Calculated properties

Formula; Space group; Case; Theory; Remark; Cell volume per atom [Å³ per atom]; experiment
Sc2HgS2Te2; R3m; -; LDA; -; 27; -
sudburyite (PdSb); P63/mmc; started as P63/mmc; PET-OMat-S (machine-learned potential); -; 21; volume 20.10 Å³/atom (diffraction)
K2SnCl6; Fm-3m; at p = 1 GPa; CHGNet 0.3.0 (machine-learned potential); -; 28; K2SnCl6 (Fm-3m) at ambient pressure: volume 27.64 Å³/atom (diffraction)
AgCrO2; C2/m; -; r²SCAN; -; 12; AgCrO2 (R-3m): volume 11.90 Å³/atom (diffraction)
Ta3VN4O4; Cm; +1.5% [010] uniaxial strain; SevenNet-l3i5+D3(BJ) (machine-learned potential); -; 13; -
BaEu2WO6; R-3; -; PBE+U; -; 17; -
PbFI; P4/nmm; -; r²SCAN; doubtful; 28; volume 26.33 Å³/atom (293 K, diffraction)
In4AsN3; P-43m; +0.75% [111] uniaxial strain; PET-MAD-S 1.6 (machine-learned potential); -; 18; -
CdMnS2; Cm; +0.8% [100] uniaxial strain; GGA-PBEsol; -; 23; -
HfZrTiS6; R3; -; LDA; -; 20; -
Pt; Fm-3m; -; GFN1-xTB (tight binding); -; 17; volume 15.09 Å³/atom (diffraction)
Cu2PbGeSe4; I-4; -; GGA-PBEsol; -; 25; -